formula; symmetry; case; functional; result; observed
Hf3W3C5; Cm; -; MACE-MPA-0 (machine-learned potential); E_form -0.6 eV/atom; -
FeCoB2; Amm2; +1.5% shear strain between [001] and [100]; GGA-PBE; "average distance from each atom to its closest neighbor 1.963 Å; distance from boron to the closest atom in its first coordination shell 1.828 Å; maximum first-shell bond length around boron 1.844 Å"; -
gold (Au); -; -; WC; bulk elastic modulus 173 GPa; bulk modulus = 173 GPa
inverse perovskite Sc3AlN; -; using the Sc3InN cell parameters; GGA-PBE; "average distance from each atom to its closest neighbor 2.422 Å; mean Al-site bond distance (CN = 12) 3.163 Å"; -